compound	space group	system	method	result	observed
InAl4As3Sb2	Imm2	-	WC	calculated smallest direct gap 0.865 eV	-
GaAl₂N₃	#36	-	GW (G0W0 from r2SCAN)	calculated smallest direct gap 5.331 eV	GaAl2N3 (alloy, P63mc): band gap 4.87 eV (film, optical transmittance and reflectance)
ordered Ge₀.₇₅Si₀.₂₅	#115	-	HSE06	calculated smallest direct gap 1.249 eV	-
Sc3InYN5	Imm2	-	PBE0	calculated smallest direct gap 2.462 eV; shear modulus (Hill average) 137.7 GPa; Young's modulus (Hill average) 335.9 GPa; Poisson's ratio (Hill average) 0.220; longitudinal speed of sound in a polycrystal 8.303 km/s; transverse speed of sound in a polycrystal 4.976 km/s	-
H₂Cd₂O₃	#164	-	r2SCAN+D3(BJ)	calculated smallest direct gap 1.293 eV	-
Ag₂POF₅	#44	with the lattice vectors of Ag₂AsOF₅	HSE06	calculated smallest direct gap 3.720 eV	-
Pb2SnZnTe4	Pm	-	optB88-vdW	calculated smallest direct gap 0.851 eV	-
Zn2NF	I41/amd	-	r²SCAN	calculated smallest direct gap 0.951 eV	-